DFT results

Tl₂SnTe₅ in I4/mcm (element: Tl) was studied in PBEsol, harmonic, where its minimum PBEsol ω_opt at Γ (< 0 if imaginary) equals 18 1/cm, its PBEsol wavenumber of the highest mode at q = 0 with no LO-TO correction equals 176 1/cm, its lowest phonon frequency at cell-doubling q-points (PBEsol, negative if imaginary) equals 11 1/cm, its most negative phonon frequency (PBEsol, 0 if no imaginary modes) equals 0 1/cm, its upper edge of the PBEsol phonon spectrum equals 176 1/cm and its PBEsol mean phonon frequency ⟨ω⟩ equals 74 1/cm. ordered Cs₀.₅K₀.₅TaSe₃ in Cm (element: K) was studied in PBEsol, harmonic, where its minimum PBEsol ω_opt at Γ (< 0 if imaginary) equals -23 1/cm, its PBEsol wavenumber of the highest mode at q = 0 with no LO-TO correction equals 262 1/cm, its lowest phonon frequency at cell-doubling q-points (PBEsol, negative if imaginary) equals -20 1/cm, its most negative phonon frequency (PBEsol, 0 if no imaginary modes) equals -23 1/cm and its upper edge of the PBEsol phonon spectrum equals 262 1/cm. Li2RhPb in F-43m was studied in PBEsol, harmonic, where its minimum PBEsol ω_opt at Γ (< 0 if imaginary) equals 144 1/cm, its PBEsol wavenumber of the highest mode at q = 0 with no LO-TO correction equals 374 1/cm, its lowest phonon frequency at cell-doubling q-points (PBEsol, negative if imaginary) equals 42 1/cm, its most negative phonon frequency (PBEsol, 0 if no imaginary modes) equals 0 1/cm, its upper edge of the PBEsol phonon spectrum equals 388 1/cm and its PBEsol mean phonon frequency ⟨ω⟩ equals 210 1/cm. Within PBEsol, harmonic, LiRhSe2 in R3m is found to have a minimum PBEsol ω_opt at Γ (< 0 if imaginary) of 153 1/cm, a PBEsol wavenumber of the highest mode at q = 0 with no LO-TO correction of 393 1/cm, a lowest phonon frequency at cell-doubling q-points (PBEsol, negative if imaginary) of 9 1/cm, a most negative phonon frequency (PBEsol, 0 if no imaginary modes) of 0 1/cm, an upper edge of the PBEsol phonon spectrum of 436 1/cm and a PBEsol mean phonon frequency ⟨ω⟩ of 203 1/cm. Within PBEsol, harmonic, Sr₂ClF₃ in P-3m1 is found to have a minimum PBEsol ω_opt at Γ (< 0 if imaginary) of 96 1/cm, a PBEsol wavenumber of the highest mode at q = 0 with no LO-TO correction of 345 1/cm, a lowest phonon frequency at cell-doubling q-points (PBEsol, negative if imaginary) of 28 1/cm, a most negative phonon frequency (PBEsol, 0 if no imaginary modes) of -36 1/cm and an upper edge of the PBEsol phonon spectrum of 399 1/cm. Within PBEsol, harmonic, BaAl2O4 in P6322 is found to have a minimum PBEsol ω_opt at Γ (< 0 if imaginary) of 41 1/cm, a PBEsol wavenumber of the highest mode at q = 0 with no LO-TO correction of 956 1/cm, a lowest phonon frequency at cell-doubling q-points (PBEsol, negative if imaginary) of -76 1/cm, a most negative phonon frequency (PBEsol, 0 if no imaginary modes) of -76 1/cm and an upper edge of the PBEsol phonon spectrum of 965 1/cm. Within PBEsol, harmonic, U₂V in P6/mmm is found to have a minimum PBEsol ω_opt at Γ (< 0 if imaginary) of 127 1/cm, a PBEsol wavenumber of the highest mode at q = 0 with no LO-TO correction of 230 1/cm, a lowest phonon frequency at cell-doubling q-points (PBEsol, negative if imaginary) of 76 1/cm, a most negative phonon frequency (PBEsol, 0 if no imaginary modes) of 0 1/cm, an upper edge of the PBEsol phonon spectrum of 285 1/cm and a PBEsol mean phonon frequency ⟨ω⟩ of 150 1/cm. Within PBEsol, harmonic, LaNiO₃ in R-3c (element: Ni) is found to have a minimum PBEsol ω_opt at Γ (< 0 if imaginary) of 72 1/cm, a PBEsol wavenumber of the highest mode at q = 0 with no LO-TO correction of 602 1/cm, a lowest phonon frequency at cell-doubling q-points (PBEsol, negative if imaginary) of 63 1/cm, a most negative phonon frequency (PBEsol, 0 if no imaginary modes) of 0 1/cm, an upper edge of the PBEsol phonon spectrum of 602 1/cm and a PBEsol mean phonon frequency ⟨ω⟩ of 293 1/cm. Within PBEsol, harmonic, LaTaO4 in Cmc21 is found to have a minimum PBEsol ω_opt at Γ (< 0 if imaginary) of 55 1/cm, a PBEsol wavenumber of the highest mode at q = 0 with no LO-TO correction of 816 1/cm, a lowest phonon frequency at cell-doubling q-points (PBEsol, negative if imaginary) of -34 1/cm, a most negative phonon frequency (PBEsol, 0 if no imaginary modes) of -34 1/cm and an upper edge of the PBEsol phonon spectrum of 891 1/cm. In the lab, LaTaO4 (P21/c) shows a highest zone-centre phonon of 832 cm⁻¹ (polycrystal, 97.5% dense, infrared reflectivity fit). Within PBEsol, harmonic, Sr₂Cu₂O₅ in Pmma is found to have a minimum PBEsol ω_opt at Γ (< 0 if imaginary) of 35 1/cm, a PBEsol wavenumber of the highest mode at q = 0 with no LO-TO correction of 689 1/cm, a lowest phonon frequency at cell-doubling q-points (PBEsol, negative if imaginary) of -72 1/cm, a most negative phonon frequency (PBEsol, 0 if no imaginary modes) of -72 1/cm and an upper edge of the PBEsol phonon spectrum of 689 1/cm. Mg3BN3 in P63/mmc was studied in PBEsol, harmonic, where its minimum PBEsol ω_opt at Γ (< 0 if imaginary) equals 48 1/cm, its PBEsol wavenumber of the highest mode at q = 0 with no LO-TO correction equals 1810 1/cm, its lowest phonon frequency at cell-doubling q-points (PBEsol, negative if imaginary) equals 31 1/cm, its most negative phonon frequency (PBEsol, 0 if no imaginary modes) equals -64 1/cm and its upper edge of the PBEsol phonon spectrum equals 1810 1/cm. MgZrI₄ in P3m1 was studied in PBEsol, harmonic, where its minimum PBEsol ω_opt at Γ (< 0 if imaginary) equals 12 1/cm, its PBEsol wavenumber of the highest mode at q = 0 with no LO-TO correction equals 311 1/cm, its lowest phonon frequency at cell-doubling q-points (PBEsol, negative if imaginary) equals 7 1/cm, its most negative phonon frequency (PBEsol, 0 if no imaginary modes) equals 0 1/cm, its upper edge of the PBEsol phonon spectrum equals 323 1/cm and its PBEsol mean phonon frequency ⟨ω⟩ equals 125 1/cm. Within PBEsol, harmonic, Sr₂YTaO₆ in I4/m is found to have a minimum PBEsol ω_opt at Γ (< 0 if imaginary) of -97 1/cm, a PBEsol wavenumber of the highest mode at q = 0 with no LO-TO correction of 811 1/cm, a lowest phonon frequency at cell-doubling q-points (PBEsol, negative if imaginary) of -74 1/cm, a most negative phonon frequency (PBEsol, 0 if no imaginary modes) of -97 1/cm and an upper edge of the PBEsol phonon spectrum of 811 1/cm. Li2YScO4 in I-4m2 was studied in PBEsol, harmonic, where its minimum PBEsol ω_opt at Γ (< 0 if imaginary) equals 52 1/cm, its PBEsol wavenumber of the highest mode at q = 0 with no LO-TO correction equals 551 1/cm, its lowest phonon frequency at cell-doubling q-points (PBEsol, negative if imaginary) equals -33 1/cm, its most negative phonon frequency (PBEsol, 0 if no imaginary modes) equals -47 1/cm and its upper edge of the PBEsol phonon spectrum equals 718 1/cm. Zr₅BeIn₃ in P6₃/mcm (element: Be) was studied in PBEsol, harmonic, where its minimum PBEsol ω_opt at Γ (< 0 if imaginary) equals 19 1/cm, its PBEsol wavenumber of the highest mode at q = 0 with no LO-TO correction equals 471 1/cm, its lowest phonon frequency at cell-doubling q-points (PBEsol, negative if imaginary) equals 4 1/cm, its most negative phonon frequency (PBEsol, 0 if no imaginary modes) equals 0 1/cm, its upper edge of the PBEsol phonon spectrum equals 473 1/cm and its PBEsol mean phonon frequency ⟨ω⟩ equals 165 1/cm. Within PBEsol, harmonic, NaCaNi₄As₄ in P4/mmm (element: Ni) is found to have a minimum PBEsol ω_opt at Γ (< 0 if imaginary) of 48 1/cm, a PBEsol wavenumber of the highest mode at q = 0 with no LO-TO correction of 254 1/cm, a lowest phonon frequency at cell-doubling q-points (PBEsol, negative if imaginary) of 33 1/cm, a most negative phonon frequency (PBEsol, 0 if no imaginary modes) of 0 1/cm, an upper edge of the PBEsol phonon spectrum of 254 1/cm and a PBEsol mean phonon frequency ⟨ω⟩ of 166 1/cm.